- hexagonal TaHfC2 [P63mc, #186]: PET-MAD-S 1.6 (machine-learned potential) (remark: doubtful: it relaxed to a cell whose proportions differ from the given one's by over 8%) volume per atom 14.8 Å3/atom
- orthorhombic Pb4Zr2Sb2O13 [Imm2, #44], pressure: 9 GPa: DFT (PBEsol) volume per atom 13.7 Å3/atom
- scheelite strontium tungstate: DFT (PBEsol) volume per atom 14.4 Å3/atom
- SnGeSi2O8 [C2], +2.4% biaxial strain in the (100) plane: DFT (PBE) volume per atom 16.9 Å3/atom
- monoclinic ordered Ga1.5Al0.5O3 [Cm, #8], pressure: 5 GPa: DFT (PBE) volume per atom 10.3 Å3/atom
- rhombohedral ZnZrH6 [R-3m, #166]: DFT (PBEsol) volume per atom 6.6 Å3/atom
- rhombohedral Cs2ZrBr3I3 [R3m, #160]: r2SCAN meta-GGA volume per atom 42.0 Å3/atom
- trigonal ordered Ge0.625Si0.375 [P3m1, #156]: PET-OMAD-S (machine-learned potential) volume per atom 21.6 Å3/atom
- monoclinic Na4Eu2SiAs4 [Cc, #9]: PBE+U volume per atom 26.8 Å3/atom
- tetragonal strontium stannate [P4/mbm, #127]: rigid-ion Morse (force field) volume per atom 13.4 Å3/atom; vs measured: SrSnO3 (Pnma): volume = 13.13 Å³/atom (diffraction)
- InS [R3m]: DFT-LDA volume per atom 24.9 Å3/atom; vs measured: InS (Pnnm): volume = 23.29 Å³/atom (diffraction)
- orthorhombic ordered Hf0.5Ti0.5Si0.5Ge0.5 [Pmma, #51]: DFT (PBE) volume per atom 17.0 Å3/atom
- hexagonal boron nitride [P-6m2, #187]: rev-vdW-DF2 volume per atom 5.9 Å3/atom; vs measured: BN (F-43m): volume = 5.91 Å³/atom (diffraction)
- cubic Ca2AuAs [Fm-3m, #225], +3% equibiaxial strain in (110): CHGNet 0.3.0 (machine-learned potential) volume per atom 24.8 Å3/atom
- tetragonal NiCu2Ag [P4/mmm, #123]: DFT (PBE) volume per atom 13.1 Å3/atom
- cubic AuBi3 [Pm-3m, #221]: DFT (PBE) volume per atom 28.6 Å3/atom